{"formula": "Mn6BSiGe", "sg": "P-6", "xc": "MACE-MPA-0 (machine-learned potential)", "Voigt–Reuss–Hill shear modulus [GPa]": 87.24, "E_Hill [GPa]": 215.5, "highest Gamma-point phonon wavenumber of the calculated cell [cm^-1]": 624.8, "mixing energy relative to Mn6BGe2 and Mn6BSi2 in the P-62m structure [meV per atom]": -1.092, "ν_VRH": 0.235, "polycrystalline P-wave velocity [km/s]": 5.911}
{"formula": "In5Al2Sb7", "sg": "No. 8", "case": "Ga_In defect (site 1 of 5), 1 in 15", "xc": "HSE", "remark": "doubtful: it includes the strain energy of another functional's geometry", "substitution energy E_sub [eV]": 0.0}
{"formula": "RbCuCl3", "sg": "No. 15", "xc": "r²SCAN", "maximum site-projected spin moment [Bohr magnetons]": 0.578}
{"formula": "tavorite FeSO4F", "sg": "No. 15", "experiment": "a = 7.365, b = 7.09, c = 7.368 Å (2 K, neutron powder diffraction, on the paper's own axes)", "xc": "r²SCAN", "remark": "not the ground state", "cell parameter a [angstrom]": 7.350, "cell length b [angstrom]": 7.081, "unit-cell parameter c [angstrom]": 7.343}
{"formula": "Y2Pd5Ag", "sg": "No. 139", "xc": "HSE", "density of states within about 0.4 eV of the Fermi energy [states/eV per atom]": 0.138}
{"formula": "Rb3HCl2", "sg": "P-3m1", "xc": "GGA-PBEsol", "lowest zone-center optical phonon frequency (negative if imaginary) [cm^-1]": 46.47, "⟨ε_∞⟩": 2.536, "n_avg (long-wavelength limit, mean over directions)": 1.593, "optical anisotropy Δn (n_e − n_o)": 0.000}
{"formula": "WCo8", "sg": "No. 139", "xc": "r²SCAN", "density of states within about 0.4 eV of the Fermi energy [states/eV per atom]": 1.012, "spin polarisation of the electronic states near the Fermi level [%]": -38.57, "maximum site-projected spin moment [Bohr magnetons]": 1.762}
{"formula": "Ir3Co", "sg": "No. 47", "case": "Ru_Co defect, 25% Ru", "xc": "PBEsol+DMFT", "largest long-lived d-shell local moment in the paramagnetic state [Bohr magnetons]": 0.492, "maximum equal-time d-shell moment [Bohr magnetons]": 1.564}
{"formula": "HfNi2ZnAl4", "sg": "I4/mmm", "case": "Ta substituting for Hf, 1 in 4", "xc": "PET-OMat-S (machine-learned potential)", "substitution energy E_sub [eV]": 0.5}
{"formula": "Ti8Al7Ge", "sg": "No. 71", "case": "close pair", "xc": "SOGGA", "remark": "doubtful: it includes the strain energy of another functional's geometry", "pair association energy (negative favors association) [eV]": 0.052}
{"formula": "BaCuSnSb", "sg": "No. 63", "xc": "r²SCAN", "cell volume per atom [Å^3/atom]": 28}
{"formula": "BaPdZn2", "sg": "No. 160", "case": "(11-20) surface, 6.6 Å film", "xc": "r²SCAN", "calculated E_gap [eV]": 0.0}